First-principles data

MgP<sub>2</sub> (space group Pna2<sub>1</sub>) by DD-r2SCANH => computed band-gap energy 2.3 eV
HfSnS3 (space group P21/c) by r2SCAN+rVV10 => theoretical density 5.73 g/cm^3, energy relative to competing phases 38 meV per atom, cohesive energy of the solid 5.14 eV atom⁻¹; vs experimental value: HfSnS3 (orthorhombic, Pnma): density = 5.578 g/cm³ (calculated from X-ray cell)
lead magnesium tungstate (space group Pa-3) by Meep, on r2SCAN with the gap of HSE06 => polarization contrast ratio of the wire grid at a wavelength of 193 nm 31.6 dB, transmittance of the wire-grid polarizer at 193 nm 27 %
Ga<sub>4</sub>BaTe<sub>7</sub> (space group Pmn2<sub>1</sub>) by r²SCAN => volume per atom 34 A^3/atom
GaGeAsTe (space group R3m), temperature: 300 by r2SCAN+rVV10 => r2SCAN Boltzmann-transport lattice thermal conductivity κ<sub>l</sub> along the best-conducting direction at 300 K 24.47 W m-1 K-1, Tr(κ<sub>L</sub>)/3 of the isotopically pure material at 300 K (BTE, r2SCAN functional) 17.89 W m-1 K-1, four-phonon contribution to the total scattering rate of heat-carrying phonons at 300 K (BTE, r2SCAN) 9.0 %, Λ<sub>50</sub> at 300 K (phonon BTE, r2SCAN) 145.2 nm, a-axis lattice thermal conductivity at 300 K (r2SCAN, phonon BTE) 24.47 W m-1 K-1, b-axis κ<sub>l</sub> at T = 300 K obtained by solving the BTE with the r²SCAN functional 24.47 W m-1 K-1
Ru<sub>3</sub>Ti<sub>3</sub>AsP<sub>2</sub> (space group Cm) by r2SCAN+rVV10 (remark: the magnetic order is undecided) => maximum atomic magnetic moment μ<sub>max</sub> 0.29 μB, magnetization 0.00 T, absolute spin polarisation at the Fermi level 0.00 %, energy by which FM order is favored over the best competing order 0.0 meV per magnetic atom
Na<sub>3</sub>HTe (space group Pnma) by r²SCAN => bulk modulus K 21 GPa
lithium metaborate (space group P2<sub>1</sub>/c) by an optimally tuned hybrid => computed band-gap energy 9.7 eV; vs experimental value: optical gap = 7.56 eV (vacuum-UV transmission cutoff)
Th<sub>6</sub>Y<sub>3</sub>N<sub>8</sub> (space group P-31m) by r²SCAN => net magnetic moment μ 0.0 μ_B/atom
Sn<sub>4</sub>Mn<sub>4</sub>La<sub>3</sub>Sr (space group Pm) by r²SCAN => theoretical density 6.29 g/cm^3, energy relative to competing phases 45 meV per atom, cohesive energy of the solid 3.85 eV atom⁻¹, DOS at E<sub>F</sub> 0.46 per eV per atom
cadmium tin phosphide (space group P-4m2) by HSE => computed band-gap energy 0.7 eV; vs experimental value: CdSnP2 (I-42d): band gap = 1.14 eV
GeSb<sub>2</sub>Te (space group R3m), (0001)-oriented surface by r2SCAN+rVV10 => γ<sub>surf</sub> 0.2 J/m^2
VTi<sub>4</sub>C<sub>4</sub> (space group I4/m) by r²SCAN => enthalpy of formation -0.9 eV atom⁻¹
Ga<sub>4</sub>Mn<sub>12</sub>Ba<sub>4</sub>K<sub>3</sub>As<sub>16</sub> (space group P-3m1), (0001)-oriented surface by r²SCAN => γ<sub>surf</sub> 0.7 J/m^2
ScNaB<sub>4</sub> (space group P6/mmm) by r²SCAN => net magnetic moment μ 0.0 μ_B/atom
chalcopyrite BeSiN2 (space group I-42d), temperature: 300 by Boltzmann equation in r2SCAN => average κ<sub>L</sub> (r2SCAN, 300 K) 179.2 W m-1 K-1, lattice contribution to the thermal conductivity along the least conducting axis at 300 K, calculated by solving the BTE with the r²SCAN functional 166.44 W m-1 K-1, max-to-min anisotropy ratio of the phonon thermal conductivity at 300 K from r²SCAN BTE calculations 1.23, average phonon linewidth-to-frequency ratio at 300 K from the Boltzmann transport equation with r2SCAN 0.14 %, ratio of coherence conductivity κ<sub>c</sub> to total lattice thermal conductivity κ<sub>L</sub> at 300 K (BTE with the r2SCAN functional) 0.35 %
In2AlF9 (space group P321) by r²SCAN => enthalpy of formation -3.1 eV atom⁻¹
GeSi15C16 (space group P-42m) by HSE => net magnetic moment μ 0.0 μ_B/atom
cesium dithionate (space group P6<sub>3</sub>mc) by r2SCAN+rVV10 => bulk modulus K 19 GPa; vs experimental value: Cs2S2O6 (hexagonal): bulk modulus = 14.97 GPa (293 K, adiabatic, Hill average of single-crystal constants, optical)
Mg<sub>2</sub>NaKF<sub>6</sub> (space group Fm-3m) by r2SCAN+rVV10 => volume per atom 12 A^3/atom
Zn<sub>4</sub>Rb<sub>3</sub>As<sub>4</sub>Br (space group Amm2), (104)-oriented surface by r²SCAN => γ<sub>surf</sub> 0.3 J/m^2
Fe3Pt (space group Immm), (100) surface by r²SCAN => work function 4.2 eV
PbPd<sub>2</sub>Dy<sub>2</sub> (space group P4/mbm) by r²SCAN => bulk modulus K 92 GPa
ZnSc2O4 (space group Fd-3m), (111) surface by r²SCAN => γ<sub>surf</sub> 1.6 J/m^2